DFT results

Cu2MgTiS2Se2 [No. 42]; hybrid DFT (HSE06); cell volume per atom 21 Å^3/atom
Ba4Se3Te [I4/mmm], +1% uniaxial strain along [110]; DFT-PBEsol; static dielectric constant 15
zinc-blende beryllium selenide; PET-OMAD-S (machine-learned potential); cell volume per atom 17 Å^3/atom
Ga3P2As [No. 119], biaxially strained by -2% in the (001) plane; GFN1-xTB (tight binding); cell volume per atom 22 Å^3/atom
cubic STO, +3.38% [110]/[001] shear strain; DFT (r2SCAN); computed smallest valence-to-conduction band gap at the same k-point 2.471 eV [lab value: unstrained SrTiO3 (cubic perovskite, Pm-3m): smallest direct gap = 3.77 eV (single crystal, 300 K, spectroscopic ellipsometry)]
Mg2SnPbS2Se2 [Cm], -2% uniaxial strain along [001]; WC; computed smallest valence-to-conduction band gap at the same k-point 1.332 eV
TiRuO3 [No. 148]; hybrid DFT (HSE06); cell volume per atom 10 Å^3/atom
ordered Ga0.5Al0.5N [No. 166], pressurized to 6 GPa; hybrid DFT (HSE06); computed smallest valence-to-conduction band gap at the same k-point 4.174 eV
Li2GeSiS4 [Fmm2]; DFT-PBEsol; static dielectric constant 20
Zr4AuGa [No. 97]; DFT (r2SCAN); cell volume per atom 21 Å^3/atom
C2HgN2 [No. 122], pressurized to 0.5 GPa; rVV10; cell volume per atom 20 Å^3/atom [lab value: C2HgN2 (I-42d) at ambient pressure: volume = 20.90 Å³/atom (diffraction)]
ordered Mg2Sn0.5Ge0.5O4 [No. 216]; DFT (r2SCAN); density 4.630 g/cc; avg. NN distance r_NN 1.918 Å; lattice parameter along the a axis 8.423 Å; avg. NN distance at the Sn site (4 neighbors) 1.947 Å
NaIrS2 [P3m1]; PET-OMat-S (machine-learned potential) (remark: without LO-TO splitting); highest phonon wavenumber at q = 0 (without LO–TO splitting) 354 1/cm
NaAl2S3I [No. 8], biaxially strained by -2.25% in the (001) plane; mBEEF (remark: doubtful: the cell may not be fully relaxed); strain energy per atom 6.339 meV atom⁻¹; ⟨σ_∥⟩ (tension positive) -1.573 GPa
InGaAlP3 [No. 20]; GFN1-xTB (tight binding); min. optical phonon freq. at Γ (imag. as negative) 63.42 1/cm
χ-WCo3, uniaxially strained by -1% along [0001]; DFT-PBEsol (remark: without LO-TO splitting); highest phonon wavenumber at q = 0 (without LO–TO splitting) 322 1/cm